Computed values

formula, space group, case, method, result, experiment
CeIrIn5 intermetallic, #123, -, r²SCAN, theoretical band gap 0.00 eV, "band gap = 0 eV (HoCoGa5 type, a metal, no gap)"
cesium nickel iodide Cs3Ni2I7, #139, -, r2SCAN+U, energy of formation -0.99 eV/atom, -
mercury chromium sulfide HgCr2S4, #227, -, GGA-PBE, density 5.22 g/cm³; energy above competing phases -1 meV/atom; cohesive energy 3.53 eV/atom, density = 5.32 g/cm³ (spinel)
potassium beryllium arsenide K4BeAs2, #166, -, GGA-PBE, density 2.13 g/cm³; energy above competing phases -60 meV/atom; cohesive energy 2.30 eV/atom, -
CsMoF4, P4/mmm, -, r²SCAN, theoretical band gap 2.44 eV, -
LiBe2(BO3)Cl2, #5, -, r2SCAN+rVV10, shear modulus 28.4 GPa; Young's modulus 71.6 GPa, -
Ba5MoSi2O12, C2, -, r²SCAN, density 4.72 g/cm³; energy above competing phases 74 meV/atom; cohesive energy 6.00 eV/atom, -
KMgGeSe3, Cm, -, GGA-PBE, volume 28.1 Å³/atom, -
K2LiCrI6, C2/m, -, r2SCAN+rVV10, theoretical band gap 0.00 eV, -
Mo3N2, I4/mmm, -, GGA-PBE, density 9.31 g/cm³; energy above competing phases 69 meV/atom; cohesive energy 6.15 eV/atom; states at Fermi level 0.68 per eV per atom, -
yttrium iron silicide YFeSi, #129, NM calculation, r2SCAN+rVV10, theoretical band gap 0.00 eV, -
LiMn2Ir4Ga intermetallic, #166, -, r²SCAN, energy of formation -0.40 eV/atom, -
CaHg3 intermetallic, #221, NM calculation, r²SCAN, energy of formation -0.41 eV/atom, "CaHg3 (P63/mmc): formation enthalpy = -180 kJ/mol, or -0.466 eV/atom (298 K, Knudsen effusion mass spectrometry)"
C4H2O2SCl2, #15, -, r2SCAN+D4, volume 15.0 Å³/atom, "volume = 15.96 Å³/atom (296 K, diffraction)"
Na4SiO4, I-4, -, r²SCAN, net moment 0.00 μB/atom, -
AlPO4, #186, -, HSE, theoretical least direct gap 7.13 eV, -
tetragonal FeV2O4, -, -, r2SCAN+U, volume 10.8 Å³/atom, FeV2O4 (Fd-3m): volume = 10.79 Å³/atom (diffraction)
CaPt intermetallic, #216, -, GGA-PBE, volume 33.9 Å³/atom, -
vanadium tungsten phosphide VW2P, #121, -, r²SCAN, density 13.35 g/cm³; energy above competing phases 76 meV/atom; cohesive energy 6.38 eV/atom; states at Fermi level 0.52 per eV per atom, -
ordered PdIn0.5Ga0.5, #4, -, r²SCAN, volume 16.4 Å³/atom, -
Na2In3Pb intermetallic, #166, -, r²SCAN, energy of formation -0.15 eV/atom, -
CsFe2F6, Fd-3m, -, r²SCAN, largest atomic moment 3.77 μB; magnetisation 0.00 T; size of the spin polarisation at Fermi level 0.0 %; lead of parallel spins over the best other order -54 meV per magnetic atom, -
PdPtBe intermetallic, #63, -, r²SCAN, energy of formation -0.51 eV/atom, -
cesium rubidium oxide CsRbO, #12, -, r2SCAN+rVV10, volume 29.8 Å³/atom, -